According to MACE-MPA-0 (machine-learned potential), CaCd2P2 (P-3m1) (+0.8% uniaxial strain along [11-20]) has an average volume per atom of 23.1 Å^3/atom. Experimentally, unstrained CaCd2P2 (P-3m1) has a volume of 22.28 Å³/atom (diffraction).
At the PW91 level, zinc blende GaSb (+3% (001) biaxial strain) shows an average volume per atom of 30.8 Å^3/atom.
At the DFT-r2SCAN level, Li2HCl (R-3m) shows an average volume per atom of 13.2 Å^3/atom.
According to PET-OMAD-S (machine-learned potential), WTa3C4 (R-3m) has an average volume per atom of 10.8 Å^3/atom.
According to rev-vdW-DF2, Nb4TaCN4 (Amm2) has an average volume per atom of 11.1 Å^3/atom.
At the DFT-PBEsol level, ZnMnC2O6 (R-3) shows an average volume per atom of 9.7 Å^3/atom.
According to DFT-PBEsol, Ni2Ti2TaSi3 (Pm) has an average volume per atom of 13.7 Å^3/atom.
At the DFT-PBEsol level, CdGeAs4P2 (P-6m2) (under 12 GPa pressure) shows an average volume per atom of 16.7 Å^3/atom.
At the DFT (LDA) level, AuPd (R-3m) shows an average volume per atom of 15.3 Å^3/atom.
At the DFT-PBEsol level, CsRbSr2I6 (P4/mmm) (at 1 GPa) shows an average volume per atom of 47.9 Å^3/atom.
At the SevenNet-0 (machine-learned potential) level, Bi2InGaO6 (P-6m2) shows an average volume per atom of 14.8 Å^3/atom.
At the DFT-PBE level, MgBaNa2PNO8 (P3) (+3.6% strain applied along the [11-20] axis) shows an average volume per atom of 12.4 Å^3/atom.